Calculated properties

Formula; Symmetry; Case; Method; Remark; Result; observed
CGe5; P3m1, no. 156; -; r²SCAN; -; volume 19 Å³/atom; -
MgSnP2; I-42d; +3.6% uniaxial strain along [110]; HLE16; -; calculated smallest direct gap 1.626 eV; -
TeO3; R-3c; -; HSE06; -; calculated band gap 2.9 eV; band gap = 3.25 eV (VF3-type rhombohedral (phase I, beta-TeO3), powder)
Pt2InZn; Pmmm, no. 47; -; PBEsol; -; "lowest optical phonon at the zone centre (negative if imaginary) 67.14 cm⁻¹; electron-phonon coupling constant λ 0.233; electrons' mean free path at 300 K 25.22 nm"; -
PbZn5S4Te2; Cm, no. 8; -; PBEsol; -; volume 24 Å³/atom; -
Hg3Zn5S5Se3; P3m1; -1.2% biaxial strain in the (0001) plane; Stillinger-Weber (force field); without LO-TO splitting; highest zone-center phonon frequency 453 cm-1; -
TiTaPd2Si2; Amm2, no. 38; -; PBEsol; -; bulk modulus 170 GPa; -
Ag2CdGeTe2Se2; C2, no. 5; -; r²SCAN; -; "mean distance from Te to its 4 nearest neighbours 2.756 Å; mean distance from Se to its 4 nearest neighbours 2.596 Å"; -
ZrAu3; P63/mmc, no. 194; -; r²SCAN; -; volume 19 Å³/atom; -
BaZrV2O8; P-3m1, no. 164; -; HSE06+BSE; -; "binding energy of the lowest direct exciton 1.477 eV; energy of the lowest bright exciton 3.253 eV; refractive index at 589 nm with excitons 2.027"; -
ordered Mg0.25Zn0.75Te; R3m, no. 160; -; PBEsol; -; calculated smallest direct gap 1.278 eV; Mg0.25Zn0.75Te (alloy, F-43m): band gap = 2.4 eV (UV-vis-NIR transmittance)
B1 LuSe; -; -; PBEsol; -; "density 9.856 g/cm³; mean distance to the nearest neighbour 2.776 Å; lattice constant a 5.552 Å; mean distance from the Lu site to its 6 nearest neighbours 2.776 Å"; a = 5.576 Å (diffraction)
Cd3Hg3S2Se4; P3m1, no. 156; -; rev-vdW-DF2; -; volume 29 Å³/atom; -
CsCl-type YAl; -; -; r²SCAN; -; "density of states within about 0.2 eV of the Fermi level 0.329 states/eV per atom; mean Fermi velocity 6.075 10⁵ m/s; shear modulus (Hill average) 39.77 GPa; Young's modulus (Hill average) 99.68 GPa; elastic constant C11 88.76 GPa; elastic constant C12 56.60 GPa"; -
AgIn3As2S2; P-4m2, no. 115; at a pressure of 4.5 GPa; LDA; -; volume 24 Å³/atom; -
V2W3C2N3; P-6m2; -; LDA; -; density of states within about 0.2 eV of the Fermi level 0.293 states/eV per atom; -
A15 V3Pt; -; under biaxial strain of +2.4% in the (001) plane, other dimensions fixed; HSE06; without LO-TO splitting; highest zone-center phonon frequency 278 cm-1; -
NaClF2; P63/mmc; -; PBEsol; without LO-TO splitting; highest zone-center phonon frequency 602 cm-1; -
Hf2ZrRh; P4/mmm, no. 123; +1.6% uniaxial deformation along [110]; r²SCAN; -; "density of states within about 0.2 eV of the Fermi level 0.875 states/eV per atom; mean Fermi velocity 3.596 10⁵ m/s; energy relative to the unstrained cell 1.913 meV/atom; uniaxial stress, positive in tension 1.965 GPa"; -
ordered Cd0.2Hg0.8Se0.6Te0.4; Imm2, no. 44; -0.8% (001) biaxial strain; SOGGA; -; volume 31 Å³/atom; -
HfWN; P31m; -; LDA; -; density of states within about 0.2 eV of the Fermi level 0.303 states/eV per atom; -
BaNbBiO6; P312, no. 149; -; r2SCAN+D3(BJ)-ATM; -; calculated smallest direct gap 1.888 eV; -
CuAlCl4; I-4, no. 82; -; SOGGA; -; formation energy -1.2 eV/atom; -
La2NiZnC; P4/mmm; -; HISS; without LO-TO splitting; highest zone-center phonon frequency 759 cm-1; -